Calculated properties

## trigonal Rb2NaCrI6 in P-3m1
r²SCAN results
calculated minimum direct energy gap: 1.57 eV

## double perovskite K2NaAlH6
r²SCANh results
net magnetic moment μ: 0.00 μ_B/atom

## HSi3O5F in Ama2
HSE results
calculated minimum direct energy gap: 8.14 eV

## Rb2PdSe3S3 in Pm
HSE results
calculated minimum direct energy gap: 1.88 eV

## Cs2Cu2TiSe4 in P42/mcm
r²SCAN results
average volume per atom: 27.6 Å3/atom
experiment: volume = 27.08 Å³/atom (153 K, diffraction)

## triclinic Sm4Ni4O11 in P-1
r²SCAN+U results
E_form: -2.51 eV per atom

## Ti4TaNb5 in P4/mmm
GGA-PBE results
average volume per atom: 17.8 Å3/atom

## tetragonal Li2HfIr4Al in I41/amd
GGA-PBE results
average volume per atom: 14.2 Å3/atom

## cubic Mn2FeH6 in Fm-3m
r²SCAN results
E_form: -0.11 eV per atom

## cubic U3Ni3Bi4 in I-43d
GGA-PBEsol results
E_form: -0.09 eV per atom

## monoclinic Ta2Ni3Ir2Pt in P21/m
r²SCAN results
net magnetic moment μ: 0.00 μ_B/atom

## orthorhombic AgBiOS in Pcca
HSE results
calculated band gap Eg: 2.01 eV
experiment: AgBiOS (tetragonal ZrSiCuAs type, P4/nmm): band gap = 1.5 eV (powder, diffuse reflectance UV-Vis)

## trigonal Na3LaBr6 in P-31c
r²SCAN+rVV10 results
calculated density: 3.59 g/cm3
energy above the lowest-energy combination of other phases: 64 meV per atom
cohesive energy Ec: 3.59 eV per atom

## BiAuSe2 in R-3m
r²SCAN+rVV10 results
average volume per atom: 23.9 Å3/atom

## cubic NaTl2CeI6 in Fm-3m
r²SCAN+U results
calculated band gap Eg: 2.07 eV

## monoclinic RbLu2TaO6 in P21
GGA-PBEsol results
calculated density: 8.98 g/cm3

## ZnBeS2 in P41212
GGA-PBE results
net magnetic moment μ: 0.00 μ_B/atom

## orthorhombic KCuMnSe2 in Cccm
r²SCAN results
max. atomic moment: 4.04 μ_B
magnetization: 0.00 T
lowest energy among non-FM spin configurations, referenced to FM: -251 meV per magnetic atom

## orthorhombic YOsP in Pnma
r²SCAN results
calculated density: 10.06 g/cm3
energy above the lowest-energy combination of other phases: 321 meV per atom
cohesive energy Ec: 6.14 eV per atom
electronic DOS g(EF): 0.26 per eV per atom

## ErPtIn in P-62m
GGA-PBE results
average volume per atom: 21.6 Å3/atom
experiment: volume = 20.89 Å³/atom (diffraction)

## NbVS2 in P21/m, no spin
r²SCAN results
shear modulus: 84 GPa
E: 211 GPa

## monoclinic CdGe2O5 in C2/c
r²SCAN results
E_form: -1.70 eV per atom

## hexagonal Ba3Y2UO9 in P63/mmc
HSE results
bandgap calculated with the HSE06 hybrid functional: 3.55 eV

## orthorhombic perovskite KCaF3
r²SCAN results
shear modulus: 24 GPa
E: 63 GPa

## RbReO4 in I41/a
HSE results
calculated minimum direct energy gap: 5.64 eV

## hexagonal TaMnSi in P-62m
r²SCAN results
magnetic moment enhancement for a volume increase of 1%: 2.38 %

## monoclinic CsNa3SiO4 in C2/c
r²SCAN results
net magnetic moment μ: 0.00 μ_B/atom

## monoclinic Fe3CrO6 in C2/m
HSE results
bandgap calculated with the HSE06 hybrid functional: 2.82 eV

## cubic ReTeS in F-43m
r²SCAN results
shear modulus: 49 GPa
E: 121 GPa

## CaBe2O3 in Aea2
r²SCAN results
E_form: -2.98 eV per atom

## CuCd2ScTe4 in R3m
HSE results
calculated minimum direct energy gap: 1.37 eV

## orthorhombic Ca2HgAs2 in Cmc21
HSE results
net magnetic moment μ: 0.00 μ_B/atom